lithium aluminium oxide (P6₃/mmc), P = 12 GPa
functional: optB88-vdW
calculated smallest direct gap: 4.552 eV

KSbN2 (Fd-3m)
functional: PBEsol
remark: doubtful
hole mass (harmonic mean over directions): 1.596 m_e

YSc2SnC (P4/mmm)
functional: MACE-MPA-0 (machine-learned potential)
remark: without LO-TO splitting
top optical phonon: 377 cm⁻¹

4H-zinc monosulfide
functional: GLLB-SC
calculated smallest direct gap: 3.576 eV
measured: band gap = 3.85 eV (4H)

Hf₄C₃O (R3̄m)
functional: HSE06
density of states within about 0.2 eV of the Fermi level: 0.232 states/eV per atom

C₁₄H₄S₁₂ (P2₁), -1.6% strain applied along the [100] axis
functional: rVV10
energy relative to the unstrained cell: 0.332 meV/atom
uniaxial stress, positive in tension: -0.440 GPa

Co3PdTe8 (C2/m), +1.6% uniaxial strain along [010]
functional: WC
density of states within about 0.4 eV of the Fermi level: 0.611 states/eV per atom

In₃GaAl₃As₇ (R3m)
functional: PET-OMAD-S+D3(BJ) (machine-learned potential)
energy of formation: -0.2 eV per atom

cobalt titanium trioxide (Pnma), lattice fixed to that of MnTiO₃
functional: evGW0@r²SCAN
calculated band gap: 2.1 eV
measured: unstrained CoTiO3 (R-3): band gap = 2.25 eV

Ba2CaMnO6 (Fm-3m)
functional: CHGNet 0.3.0 (machine-learned potential)
shear modulus (Hill average): 37.14 GPa
Young's modulus (Hill average): 98.68 GPa
elastic constant C11: 160.8 GPa
elastic constant C12: 63.57 GPa
elastic constant C44: 30.99 GPa
Poisson's ratio (Hill average): 0.329

Sc₅C₃N (P6₃mc)
functional: r2SCAN
shear modulus (Hill average): 40.26 GPa
Young's modulus (Hill average): 109.1 GPa
elastic constant C11: 181.2 GPa
elastic constant C12: 111.8 GPa
elastic constant C13: 90.48 GPa

CdZnSnO₄ (Pmma)
functional: MACE-MPA-0 (machine-learned potential)
lowest optical phonon at the zone centre (negative if imaginary): 50.18 cm⁻¹

CdBe₃S₃Te (R3m)
functional: PBEsol
density: 4.074 g/cm³
mean distance to the nearest neighbour: 2.223 Å
lattice constant a: 7.511 Å
lattice constant c: 9.090 Å
mean distance from the Be site to its 4 nearest neighbours: 2.232 Å

Zr₂CoRuSi₂ (C2/m)
functional: PET-OMat-S (machine-learned potential)
remark: without LO-TO splitting
top optical phonon: 387 cm⁻¹

SrMgZnF₆ (P312), (0001) plane strained biaxially by -0.5%
functional: PBEsol
energy relative to the unstrained cell: 0.269 meV/atom
mean in-plane stress, positive in tension: -0.531 GPa

MgCdZn2Se4 (I-42m)
functional: LDA
mean electron mass: 0.10 electron masses

Pd₅Ni₄ (Immm), +2% strain applied along the [100] axis
functional: SevenNet-0 (machine-learned potential)
volume: 14 Å³ per atom

BiRuO₃ (Pm3̄m)
functional: revTPSS
net moment: 0.2 μB per atom

GdScCu₄ (P2₁/m)
functional: PBEsol
volume: 16 Å³ per atom

WSSe (P6̄m2), P6̄m2 chemical order, 7% hetero-pairs
functional: r²SCAN+D3(BJ)
calculated band gap: 0.3 eV
measured: WSSe (P3m1): optical gap = 1.89 eV (film, 1 layer, 4 K, reflectance contrast and photoluminescence)

cubic strontium titanium trioxide (Pm3̄m), (111) plane strained biaxially by +2.4%
functional: PBEsol
calculated band gap: 1.7 eV
measured: unstrained SrTiO3 (cubic perovskite, Pm-3m): band gap = 3.2 eV

Ag2TeI6 (R-3)
functional: HSE12s
calculated band gap: 2.3 eV

HfMnTe4 (P-3m1)
functional: rev-vdW-DF2
net moment: 0.5 μB per atom

Hf₃TiS₄Se₄ (P3̄m1)
functional: r²SCAN+D3(BJ)
energy of formation: -1.7 eV per atom